DFT results

Within HSE06+D3(BJ), trigonal ZrSn2S3Se3 in P3m1 (-0.75% uniaxial strain parallel to [11-20]) is found to have a calculated E_g of 1.17 eV.
monoclinic AlBr2 in C2/m was studied in DFT (LDA) (remark: doubtful: it relaxed to a cell whose proportions differ from the given one's by over 8%), where its calculated E_g equals 2.79 eV.
Within rVV10, B2 MnPd (shear strain of +5.4% between the [110] and [001] directions) (remark: not the ground state) is found to have a DOS near E_F (about ±0.2 eV) of 0.605 states/eV per atom, a spin polarization ratio near the Fermi energy of -55.16 %, a maximum site-projected spin moment of 3.888 μ_B, an energy difference ΔE with respect to the unstrained lattice of 11.09 meV per atom and a τ_shear of 4.216 GPa. Experimentally, unstrained MnPd (CuAuI type, P4/mmm) has an ordered moment of 4.4 μB (for Mn, 298 K, neutron diffraction).
Within HSE03, cubic ZrPtPdIn in F-43m (remark: without LO-TO splitting) is found to have an ω_max(Γ) of 168 cm^-1.
tetragonal V2Se in P4/nmm (at the lattice parameters of V2Te) was studied in r2SCAN+D3(BJ), where its mean nearest-neighbour (NN) spacing equals 2.567 Å and its average nearest-neighbor distance at the 9-coordinate Se site equals 2.850 Å.
orthorhombic Cu3TaS2Te2 in Cmm2 was studied in DFT-r2SCAN, where its hole effective mass (harmonic mean over directions) equals 0.471 m0.
Within DFT-PBEsol, orthorhombic SrLuAgSe3 in Cmcm (at the lattice parameters of SrLaAgSe3) (remark: without LO-TO splitting) is found to have an ω_max(Γ) of 171 cm^-1.
full-Heusler CrFe2Ga was studied in DFT-r2SCAN (remark: doubtful), where its atomic volume equals 12.2 Å³/atom. When CrFe2Ga (Fm-3m) is measured, the volume is 12.35 Å³/atom (diffraction).